RbCaH2F in P4/mmm, -0.8% uniaxial strain along [100] by DFT-PBEsol -> volume 17.6 Å³ per atom
Mg3BeTe4 in P-43m by DFT (LDA) -> volume 29.5 Å³ per atom
CsIrS2 in P63/mmc by PET-OMAD-S (machine-learned potential) -> volume 21.5 Å³ per atom
TaCo2B2 in I4/mmm by HSE03 -> volume 9.4 Å³ per atom
VW in Fd-3m by DFT-PBEsol -> volume 14.3 Å³ per atom
Y3GaN in Pm-3m, +1.6% uniaxial strain along [001] by DFT-PBEsol -> volume 20.9 Å³ per atom
Sn3Ge4C in P3m1 by DFT-r2SCAN -> volume 24.0 Å³ per atom
ZrTi3N2 in Amm2 by DFT-r2SCAN -> volume 13.2 Å³ per atom
InAlO3 in Pm-3m by DFT (LDA) -> volume 9.6 Å³ per atom
stannite Cu2HgSnSe4 in I-42m by AM05 -> volume 25.1 Å³ per atom [lab value: volume 24.25 Å³/atom (diffraction)]
PtNiGeSi in Pmm2, P = 2.5 GPa by DFT (LDA) -> volume 13.2 Å³ per atom
Ca2ScSe3 in C2/m by DFT-HSE06 -> volume 23.7 Å³ per atom